With PBE, we obtain for the (100) face of MoRuGe₂ in P2₁ (9.8 Å thin film) a work function of 4.38 eV.
With LDA, we obtain for the (110) face of B1 CaTe (6.7 Å thin film) a calculated band gap of 0.85 eV. Measurements on bulk CaTe (Fm-3m) find an optical gap of 4.1 eV.
With LDA, we obtain for Y substituting for Hf in rock-salt HfC in Fm-3m (1 in 16) a substitution energy of 2.14 eV.
With r²SCAN+rVV10, we obtain for rock-salt ScN in Fm3̄m a bulk modulus of 215 GPa. When ScN (Fm-3m) is measured, the bulk modulus is 221 GPa (powder, synchrotron XRD in a diamond anvil cell to 53.9 GPa).
Calculations on an ultrathin sheet of 3R-MoS₂ in R3m (number of layers: 2) with HSE06@PBE (remark: doubtful) yield an electron affinity of 3.78 eV. As measured, MoS2 (P63/mmc) has an electron affinity of 4 eV.
With optB88-vdW, we obtain for a neutral Se vacancy (site 4 of 5) in HfTi4Se10 in P-3m1 (45-atom cell, from the pure elements) (remark: doubtful: it includes the strain energy of another functional's geometry) a formation energy of 2.29 eV.
Calculations on Sc₂AlBiO₆ in R3 with PBE yield a formation energy of -2.74 eV per atom.
With PBE, we obtain for the (010) face of HfPtSi₂ in Pmn2₁ (22.8 Å thin film) a work function of 3.74 eV.
Calculations on the (112̄0) face of Nb₂CN in P3m1 (8.2 Å thin film) with PBE yield a mean distance to the nearest neighbour of 2.014 Å, a distance between the film's outermost nuclei of 6.706 Å and a shortest distance between two atoms of 1.970 Å.
Calculations on a neutral missing Ti atom (v_{Ti}) in Ti₃Se₄ in P6₃/m (28-atom simulation cell, Ti-rich chemical potentials) with PET-OMat-S (machine-learned potential) yield a formation energy of 2.32 eV.
With PET-OMat-S (machine-learned potential), we obtain for the (112̄0) face of delafossite AgInO₂ (8.2 Å thin film) a surface energy of 0.82 J/m².
Calculations on the (001) surface of LiNbO3 in C2/c (14.7 Å film) with r²SCAN+D3(BJ)-ATM yield an ionization potential of 6.46 eV.
Calculations on Na₇LiB₄O₁₀ in P1 with PBE yield a density of 2.421 g/cm³, a mean distance to the nearest neighbour of 1.708 Å, a lattice constant a of 6.439 Å, a lattice constant b of 6.524 Å, a lattice constant c of 6.710 Å and a mean distance from Na to its 4 nearest neighbours of 2.380 Å.
With PBE+D3(BJ), we obtain for an ultrathin sheet of CuSnO₂ in P4mm (number of layers: 1) a mean distance to the nearest neighbour of 2.023 Å, a height between the outermost atoms of 1.567 Å and a lattice constant a of 3.821 Å.
With PBE+D3(BJ), we obtain for an ultrathin sheet of PbZrS₂F₂ in P4mm (number of layers: 2) a mean distance to the nearest neighbour of 2.427 Å, a height between the outermost atoms of 12.70 Å and a mean spacing of the layers of 7.849 Å.
Calculations on an ultrathin sheet of PbGeSe₂ with PBE (remark: doubtful) yield an ionization potential of 5.29 eV.